Computed values

The (100) surface plane of CdZn2STe2 in No. 119 (film thickness 6.3 Å) was studied in r²SCAN+D3(BJ)-ATM, where its surface energy σ equals 0.4 J/m^2.
Neutral V_Ta (next to 6 Se) in TaWSe2Te2 in No. 156 (supercell of 36 atoms) was studied in r²SCAN+rVV10 (remark: doubtful: the cells may differ in a second way, such as a distortion that only some of them made, so their differences needn't come from the stated change), where its DOS within ~0.4 eV of EF equals 0.376 states/eV per atom.
The (11-20) surface plane of Ta7Mo in No. 166 (film thickness 11.5 Å) was studied in r2SCAN meta-GGA, where its DOS within ~0.2 eV of EF equals 1.103 states/eV per atom.
Within HSE06 hybrid DFT, the (10-10) surface of Ag3AuSe2 in R32 (8.4 Å film) is found to have a calculated band gap Eg of 1.2 eV. As measured, bulk Ag3AuSe2 (I4132) has a band gap of 0.9 eV (powder, diffuse reflectance).
Within DFT (PBEsol), Zr_Sr (9-fold site) in n = 3 Ruddlesden–Popper Sr4Ti3O10 (12.5% Zr substitution) (remark: doubtful: the moment doesn't fit the electron count, so bands are partly filled on this k-mesh) is found to have a total spin magnetic moment of the cell of 0.825 μ_B and a largest atomic spin magnetic moment of 0.153 μ_B.
Within DFT (PBEsol), N_S in Y2TeS in No. 194 (substitution level 1/8) is found to have a DOS within ~0.4 eV of EF of 0.296 states/eV per atom.
Sn substituting for Sb in Hf5GaSb3 in P63/mcm (1 in 12) was studied in MACE-MPA-0 (machine-learned potential), where its substitution energy equals 0.2 eV.
Within r2SCAN meta-GGA, the (100) surface of In3SnBi in C2/m (11.4 Å film) is found to have a DOS within ~0.2 eV of EF of 0.389 states/eV per atom.
Co6TiSi4 in No. 187 was studied in r²SCAN+rVV10, where its volume equals 11 Å3/atom.
BaBi2F12 in No. 2 was studied in r²SCAN+D3(BJ), where its conduction-band effective mass equals 0.95 m_e.
A sheet of Hf2PtSe4Te2 in Cm (2 layers) was studied in r²SCAN+D3(BJ) (remark: doubtful), where its IP equals 5.0 eV.
The (110) surface plane of Fe3CoPt4 in No. 123 (film thickness 7.6 Å) was studied in HSE06 hybrid DFT (remark: doubtful: the cells may be in different spin or electronic states, so their differences needn't come from the stated change), where its DOS within ~0.2 eV of EF equals 0.331 states/eV per atom, its spin polarization P close to the Fermi level equals -45.64 % and its largest atomic spin magnetic moment equals 3.655 μ_B.
Within DFT-LDA, Cd substituting for Al (4-fold site) in LaAl in Cmcm (6.25% Cd) is found to have a DOS within ~0.4 eV of EF of 0.711 states/eV per atom.
Vanadium substituting for Mo (next to 6 Mo and 2 Nb) in NbW3Mo8 in No. 65 (12.5% V substitution) was studied in HSE06 hybrid DFT, where its DOS within ~0.4 eV of EF equals 0.399 states/eV per atom.
Mg15CdRh8 in No. 44 was studied in DFT (PBEsol), where its DOS within ~0.4 eV of EF equals 0.450 states/eV per atom.
Cr_Cu in LTO lanthanum cuprate (substitution level 1/4) was studied in r2SCAN meta-GGA, where its cell parameter a equals 5.395 angstrom, its unit-cell parameter b equals 12.85 angstrom, its length of lattice vector c equals 5.573 angstrom, its average distance from the dopant site to its 4 nearest neighbors equals 1.932 angstrom and its relative change in volume per atom equals 1.354 %.